{"formula": "gallium selenide", "sg": "P-6m2, hexagonal", "xc": "GLLB-SC", "calculated smallest direct gap [eV]": 1.487, "expt.": "smallest direct gap = 2.03 eV (ε, single crystal, optical absorption)"}
{"formula": "CsRbAgInI6", "sg": "F-43m, cubic", "xc": "PET-MAD-S 1.6 (machine-learned potential)", "formation energy [eV/atom]": -1.17}
{"formula": "NbRhCo2", "sg": "P4/mmm, tetragonal", "xc": "LDA", "calculated band gap [eV]": 0.00}
{"formula": "Ta2Si3C5", "sg": "P3m1", "case": "-0.75% uniaxial strain along [0001]", "xc": "PBE", "lattice constant a [Å]": 3.204, "lattice constant c [Å]": 13.46, "density [g/cm³]": 7.025, "mean distance to the nearest neighbour [Å]": 1.953, "shortest distance from Ta to its first shell of neighbours [Å]": 2.033, "longest distance from Ta to its first shell of neighbours [Å]": 2.159}
{"formula": "AlTaO4", "sg": "I-4m2", "case": "-3% biaxial strain in the (001) plane", "xc": "GW (G0W0 from PBE)", "calculated band gap [eV]": 4.03}
{"formula": "SrPbSn2O6", "sg": "I-42m, tetragonal", "xc": "WC", "calculated band gap [eV]": 1.37}
{"formula": "LaInSb", "sg": "I41md, tetragonal", "case": "at 2 gigapascals", "xc": "r²SCAN", "density of states within about 0.2 eV of the Fermi level [states/eV per atom]": 0.345}
{"formula": "NaAlNb2O6", "sg": "P4/mmm, tetragonal", "case": "at 10 gigapascals", "xc": "PBE", "lattice constant a [Å]": 3.926, "lattice constant c [Å]": 7.874, "density [g/cm³]": 4.540, "mean distance to the nearest neighbour [Å]": 2.121, "mean distance from the Al site to its 12 nearest neighbours [Å]": 2.795}
{"formula": "hexagonal-diamond Ge", "sg": "P63/mmc", "case": "started as lonsdaleite", "xc": "PBEsol", "density [g/cm³]": 5.252, "mean distance to the nearest neighbour [Å]": 2.458, "lattice constant a [Å]": 4.008, "lattice constant c [Å]": 6.602, "shortest distance from Ge to another atom [Å]": 2.458, "expt.": "Ge (P63/mmc): a = 3.986, c = 6.577 Å (nanostructure, synchrotron X-ray diffraction); Ge (diamond cubic, Fd-3m): density = 5.35 g/cm³ (given as specific gravity)"}
{"formula": "t-tellurium", "xc": "MS2", "shear modulus (Hill average) [GPa]": 19.30, "Young's modulus (Hill average) [GPa]": 45.85, "elastic constant C11 [GPa]": 36.15, "elastic constant C12 [GPa]": 5.36, "elastic constant C13 [GPa]": 23.63, "elastic constant C33 [GPa]": 77.56, "expt.": "shear modulus = 16.7 GPa (A8), Young's modulus = 41 GPa, C11 = 32.57 GPa (single crystal), C12 = 8.6 GPa (trigonal, adiabatic), C13 = 24.9 GPa (trigonal, single crystal, constant electric field), C33 = 71 GPa (single crystal)"}
{"formula": "ordered CuIn0.5Al0.5O2", "sg": "P-3m1, trigonal", "xc": "PBE", "volume [Å³/atom]": 12.2}
{"formula": "zinc silicon nitride", "sg": "R3m, rhombohedral", "xc": "PET-OMAD-S+D3(BJ) (machine-learned potential)", "remark": "without LO-TO splitting", "highest zone-center phonon frequency [cm-1]": 1026}
{"formula": "rhombohedral B13C2", "xc": "PBE", "density of states within about 0.4 eV of the Fermi level [states/eV per atom]": 0.208}
{"formula": "AuLi3", "sg": "Fm-3m, cubic", "xc": "PBEsol", "density of states within about 0.2 eV of the Fermi level [states/eV per atom]": 0.330, "mean Fermi velocity [10⁵ m/s]": 7.275}
{"formula": "CaMg2As2", "sg": "P-3m1, trigonal", "xc": "PBE", "bulk modulus [GPa]": 50}
{"formula": "Fe2Co3Ag3", "sg": "P4mm", "xc": "PBE", "net magnetic moment [μB/atom]": 1.33}
{"formula": "MgRuSn4", "sg": "I4/mcm", "xc": "SevenNet-l3i5 (machine-learned potential)", "volume [Å³/atom]": 22.2, "expt.": "volume = 21.21 Å³/atom (diffraction)"}
{"formula": "alpha-tin", "sg": "Fd-3m, cubic", "xc": "PBE", "bulk modulus [GPa]": 36, "expt.": "bulk modulus = 42.6 GPa (α (diamond cubic))"}
{"formula": "Na2V3S6Te", "sg": "P-62m, hexagonal", "xc": "PET-MAD-S 1.6 (machine-learned potential)", "formation energy [eV/atom]": -1.13}
{"formula": "TiBiSc2O6", "sg": "R32, rhombohedral", "xc": "PW91", "calculated band gap [eV]": 0.00}
{"formula": "MnFeNi2", "sg": "Pmmm, orthorhombic", "case": "biaxially strained by +0.8% in the (001) plane", "xc": "PBEsol", "remark": "not the ground state", "longest distance from Fe to its first shell of neighbours [Å]": 2.492, "strain normal to the (001) plane [%]": -0.380}
{"formula": "CuO", "sg": "P63/mmc", "case": "at 4.5 GPa", "xc": "PBE", "remark": "doubtful", "density of states within about 0.4 eV of the Fermi level [states/eV per atom]": 0.940}
{"formula": "SrV2P4O14", "sg": "P-1, triclinic", "case": "[010] axis strained uniaxially by -0.75%", "xc": "PBEsol", "net magnetic moment [μB/atom]": 0.19}
{"formula": "cubic cesium hexafluoroaluminate", "case": "[111] axis strained uniaxially by +2%", "xc": "r²SCAN", "remark": "without LO-TO splitting", "highest zone-center phonon frequency [cm-1]": 564}
{"formula": "Ca3LaGe8", "sg": "P-4m2", "xc": "r²SCAN", "volume [Å³/atom]": 23.7}
{"formula": "diplatinum silicide", "sg": "I4/mmm, tetragonal", "case": "biaxially strained by +1.6% in the (110) plane", "xc": "PBE", "strain normal to the (110) plane [%]": -0.859}
{"formula": "WPF", "sg": "P-6m2, hexagonal", "case": "at 2 gigapascals", "xc": "LDA", "volume [Å³/atom]": 13.7}
{"formula": "BiSbTe3", "case": "2D sheet, in-plane ε_xx = ε_yy = +3%", "xc": "PBEsol", "electron affinity [eV]": 4.85}
{"formula": "InAuCu", "sg": "Imma", "xc": "LDA", "volume [Å³/atom]": 16.5}
{"formula": "ordered Hg0.5Cd0.5S0.5Te0.5", "sg": "R3m, rhombohedral", "xc": "LDA", "volume [Å³/atom]": 28.8}
{"formula": "LiCaCrF6", "sg": "P-31c", "case": "spins alternating (0001) planes", "xc": "PBE", "calculated band gap [eV]": 2.66}
{"formula": "SbTiO3", "sg": "R3m", "xc": "PBEsol", "volume [Å³/atom]": 12.9}